Simulation summary

Within HISS, tetragonal Mg3PtZn2 (#123) is found to have a theoretical energy band gap of 0.00 eV.

Pd2AgAl (P4/mmm) was studied in LDA, where its theoretical energy band gap equals 0.00 eV.

Within r2SCAN, hexagonal Si5C (#187) is found to have a theoretical energy band gap of 0.00 eV.

As measured, LaCoGe3 (I4mm) has a band gap of 0 eV (a metal, no gap). Within PBEsol+DMFT, tetragonal LaCoGe3 (#107) is found to have a theoretical energy band gap of 0.00 eV.

Within HSE12s, CaMg2Ag4 (I4/mmm) is found to have a theoretical energy band gap of 0.00 eV.

Within HSE06, trigonal Zr3Al3Si2C4 (#164) is found to have a theoretical energy band gap of 0.00 eV.

Within r²SCAN+SOC, tetragonal ordered Ta0.5Nb0.5Mn (#123) (constrained to the HfNbMn2 lattice) is found to have a theoretical energy band gap of 0.00 eV.

Within SOGGA, rhombohedral Ba2OsBiO6 (#148) (+1.5% strain along [1-100], no Poisson relaxation) (remark: not the ground state) is found to have a theoretical energy band gap of 0.16 eV.

BeCd2O3 (Imm2) was studied in HSE06, where its theoretical energy band gap equals 1.92 eV.

Measurements on Si0.5Ge0.5 (alloy, amorphous) find an optical gap of 1.45 eV (film, hydrogenated a-Si,Ge:H, about 50 at.% Ge, glow discharge, Tauc plot). trigonal ordered Si0.5Ge0.5 (#164) (biaxially strained by -0.75% in the (0001) plane) was studied in HSE06, where its theoretical energy band gap equals 0.72 eV.

trigonal Cd4Hg2SSe5 (#156) was studied in TASK, where its theoretical energy band gap equals 0.98 eV.

SrLaPSe (R3m) was studied in PBEsol, where its theoretical energy band gap equals 0.85 eV.